First-principles data

Compound  Symmetry  Case  Theory  Remark  Result  experiment
Y5Sn3  P63/mcm  -  MS2  -  lattice constant a 9.048 Å; lattice constant c 6.645 Å  a = 8.902, c = 6.536 Å (hexagonal, hP16)
KTaO3  Pm-3m  -  HSEsol  -  computed least direct gap 4.20 eV  smallest direct gap = 4.15 eV (295 K, spectroscopic ellipsometry)
alpha-BiB3O6  C2  -  r2SCAN+D4  -  energy of formation -2.32 eV/atom  -
Pb2V2O5(SeO3)2  P-1  -  r2SCANh  -  energy of formation -1.69 eV/atom  -
rhombohedral PrAlO3  -  -  PBEsol  -  bulk modulus 199 GPa  -
monoclinic Ga2Se3  -  using the r²SCAN-relaxed structure  evGW0  -  computed least direct gap 2.60 eV  band gap = 1.98 eV (β, 300 K, electrical)
SrTa2O6  Pnma  -  r2SCAN0  -  computed least direct gap 5.99 eV  band gap = 4.4 eV (orthorhombic)
LiH  Fm-3m  -  vdW-DF-cx  -  TO phonon at Γ 599 cm⁻¹  zone-centre TO phonon = 588 cm⁻¹ (natural Li, infrared transmission)
BaCuTeF  P4/nmm  -  PBE0  -  energy of formation -2.16 eV/atom  -
Mo2S3  P21/m  -  LDA  -  net moment 0.00 μB/atom  -
Hg3AsS4Br  P63mc  on the r2SCAN structure  G0W0 and the Wannier-Mott model, for the lowest exciton, which may be dark or indirect  estimated for the indirect exciton, with the direct one at 2.81 eV, and with the binding by the Wannier–Mott model  computed optical gap 2.55 eV  band gap = 2.43 eV (optical absorption)
zinc-blende BeSe  F-43m  -  HSE06  -  computed least direct gap 5.38 eV  smallest direct gap = 5.5 eV (zincblende, direct gap at zone centre)
Li2SO4·H2O  P21  -  revPBE+D3  of the electrons alone, at long wavelengths  refractive index 1.51; birefringence 0.0362  refractive index = 1.477 (powder, at 589 nm, middle principal value, grain immersion in white light), size of the birefringence = 0.025 (single crystal, at 532 nm)
YB6  Pm-3m  -  r2SCAN  -  cohesive energy 6.34 eV per atom  -
EuGa2Se4  Fddd  -  PBE  -  volume 27.0 Å³/atom  volume = 26.18 Å³/atom (diffraction)
Na2In2GeS6  Cc  -  revPBE  -  energy of formation -0.74 eV/atom  -
Ca3Cr2Si3O12  Ia-3d  -  optB88-vdW  -  bulk modulus 153 GPa  bulk modulus = 155 GPa (uvarovite, powder, 298 K, Birch fit with B' fixed at 5, high-pressure X-ray diffraction)
CsHoZnTe3  Cmcm  -  AM05  4f levels left out  computed least direct gap 1.31 eV  band gap = 2.12 eV (approximate value)
Ta4AlC3  P63/mmc  -  optB88-vdW  -  bulk modulus 238 GPa  bulk modulus = 261 GPa (high-pressure X-ray diffraction)
γ-CuBr  -  -  LDA  -  TO phonon at Γ 159 cm⁻¹  zone-centre TO phonon = 127 cm⁻¹
SrGeO3  Pm-3m  -  PBE  -  elastic constant C33 277 GPa; elastic constant C44 138 GPa; elastic constant C66 138 GPa  -
antifluorite Mg2Si  -  -  r2SCAN+rVV10  -  highest phonon at Γ with LO-TO splitting 356 cm⁻¹; LO phonon at Γ 356 cm⁻¹  zone-centre LO phonon = 350 cm⁻¹ (300 K, free-carrier Drude term subtracted, dispersive Fourier reflection spectroscopy)
Yb-211 (BaYb2CuO5)  -  -  HSE06  -  spin moment of Yb 0.98 μB; spin moment of Cu 0.71 μB  -
LuCd4O(BO3)3  Cm  -  BEEF-vdW  -  energy of formation -2.04 eV/atom  -